DFT results

rock-salt HfC (Fm-3m, No. 225) (uniaxially strained by +0.5% along [110]) was studied in DFT-HSE06 (remark: without LO-TO splitting), where its top optical phonon equals 426 cm-1.
solid hydrogen peroxide (HO) (P41212) (at 8 GPa) was studied in r²SCAN+D3(BJ) (remark: without LO-TO splitting), where its top optical phonon equals 3231 cm-1.
Within PET-OMat-S (machine-learned potential), PtNi<sub>5</sub> (P-6m2, No. 187) ((0001) plane strained biaxially by -0.75%) (remark: without LO-TO splitting) is found to have a top optical phonon of 283 cm-1.
CdI2-type SiS2 (P-3m1) (+1% uniaxial strain along [11-20]) was studied in PBEsol+D3(BJ) (remark: without LO-TO splitting), where its top optical phonon equals 581 cm-1. Experimentally, unstrained SiS2 (bulk chain structure of edge-sharing tetrahedra, Ibam) has a highest zone-centre phonon of 630 cm⁻¹ (Raman).
Cd<sub>3</sub>Hg<sub>2</sub>S<sub>4</sub>Te (Imm2, No. 44) was studied in N12 (remark: without LO-TO splitting), where its top optical phonon equals 270 cm-1.
Within DFT-PBEsol, FrRbAg<sub>2</sub>Te<sub>2</sub> (P-3m1, No. 164) (lattice parameters set to FrKAg<sub>2</sub>Te<sub>2</sub> values) (remark: without LO-TO splitting) is found to have a top optical phonon of 144 cm-1.
In<sub>3</sub>P<sub>2</sub>Sb (I-4m2, No. 119) (P = 3 GPa) was studied in DFT-r2SCAN (remark: without LO-TO splitting), where its top optical phonon equals 322 cm-1. In the lab, In3P2Sb (alloy, F-43m) shows a highest zone-centre phonon of 295 cm⁻¹ (film, room-temperature Raman scattering).
Within DFT-PBEsol, V<sub>5</sub>Mo (P-3m1, No. 164) ((0001) plane strained biaxially by +1.2%) (remark: without LO-TO splitting) is found to have a top optical phonon of 287 cm-1.
Within DFT (LDA), rock-salt GaN (Fm-3m, No. 225) ((111) in-plane biaxial strain of -3%, no out-of-plane cell relaxation) (remark: doubtful: the pseudopotential, basis or grid may have caused an error; without LO-TO splitting) is found to have a top optical phonon of 402 cm-1. Measurements on unstrained GaN (F-43m) find a highest zone-centre phonon of 552 cm⁻¹.
Within DFT-HSE06, Hf2LiIn (P4/mmm) (remark: without LO-TO splitting) is found to have a top optical phonon of 449 cm-1.
HfAuCu<sub>4</sub> (F-43m, No. 216) was studied in PET-OMat-S (machine-learned potential) (remark: without LO-TO splitting), where its top optical phonon equals 335 cm-1.
Within DFT-PBEsol, SnTiSiGeO<sub>7</sub> (P1, No. 1) (lattice parameters set to SnHfSiGeO<sub>7</sub> values) (remark: without LO-TO splitting) is found to have a top optical phonon of 861 cm-1.
Sc<sub>7</sub>InN<sub>8</sub> (P4/mmm, No. 123) was studied in PET-OMAD-S (machine-learned potential) (remark: without LO-TO splitting), where its top optical phonon equals 621 cm-1.
HgNi (Pm-3m) (-2.25% biaxial strain in the (001) plane, other dimensions held) was studied in HISS (remark: without LO-TO splitting), where its top optical phonon equals 210 cm-1.
MgGeN2 (P3m1) was studied in DFT-PBEsol (remark: without LO-TO splitting), where its top optical phonon equals 822 cm-1.
HfIrPtAu (Pmmm, No. 47) was studied in optB88-vdW (remark: without LO-TO splitting), where its top optical phonon equals 170 cm-1.
NbRh (P4/mmm, No. 123) ((100) in-plane biaxial strain of +1.6%, no out-of-plane cell relaxation) was studied in BEEF-vdW (remark: without LO-TO splitting), where its top optical phonon equals 196 cm-1.
Within DFT-PBEsol, RbMgRhH6 (F-43m) (remark: without LO-TO splitting) is found to have a top optical phonon of 1886 cm-1.
Within HISS, VTiSiC3 (P3m1) (+3.6% shear strain between [11-20] and [1-100]) (remark: without LO-TO splitting) is found to have a top optical phonon of 835 cm-1.
SrMgCu<sub>2</sub>Ga<sub>2</sub> (P-3m1, No. 164) was studied in DFT-HSE06 (remark: without LO-TO splitting), where its top optical phonon equals 252 cm-1.
Within DFT-PBEsol, AgIn<sub>3</sub>As<sub>2</sub>Te<sub>2</sub> (P-4m2, No. 115) (remark: without LO-TO splitting) is found to have a top optical phonon of 207 cm-1.
MoPt2Au (P4/mmm) was studied in DFT-HSE06 (remark: without LO-TO splitting), where its top optical phonon equals 231 cm-1.
Ge<sub>4</sub>S<sub>2</sub>SeTe (C2/m, No. 12) was studied in PET-OMat-S (machine-learned potential) (remark: without LO-TO splitting), where its top optical phonon equals 176 cm-1.
Within DFT-PBEsol, CdGa<sub>4</sub>P<sub>4</sub>Te (R3m, No. 160) (remark: without LO-TO splitting) is found to have a top optical phonon of 359 cm-1.
C<sub>2</sub>MgN<sub>2</sub>S<sub>2</sub> (P2<sub>1</sub>/c, No. 14) was studied in r²SCAN+D3(BJ) (remark: without LO-TO splitting), where its top optical phonon equals 2179 cm-1.
Within DFT-r2SCAN, ZnGaAlS<sub>2</sub>O<sub>2</sub> (C2, No. 5) ((001) plane strained biaxially by +2%) (remark: without LO-TO splitting) is found to have a top optical phonon of 686 cm-1.
Rh5Cu (P4/mmm) was studied in DFT-PBEsol (remark: without LO-TO splitting), where its top optical phonon equals 256 cm-1.
ZrSi<sub>3</sub>CGe<sub>3</sub> (Pmm2, No. 25) was studied in DFT-r2SCAN (remark: without LO-TO splitting), where its top optical phonon equals 702 cm-1.
Ra2ZnF6 (P-3m1) (on the lattice of Ba2ZnF6) was studied in DFT-PBEsol (remark: without LO-TO splitting), where its top optical phonon equals 460 cm-1.
SiO2 (Ibam) was studied in DFT-r2SCAN (remark: without LO-TO splitting), where its top optical phonon equals 1230 cm-1. Experiment gives SiO2 (rutile (stishovite), P42/mnm) a highest zone-centre phonon of 967 cm⁻¹ (Raman scattering).
CoNiCuSn<sub>2</sub> (P3m1, No. 156) ((11-20) plane strained biaxially by +2%) was studied in DFT-r2SCAN (remark: without LO-TO splitting), where its top optical phonon equals 265 cm-1.
MoNi (P4/mmm) (on the lattice of MoIr) was studied in DFT-r2SCAN (remark: doubtful: the cells may be in different spin or electronic states, so their differences needn't come from the stated change; without LO-TO splitting), where its top optical phonon equals 176 cm-1.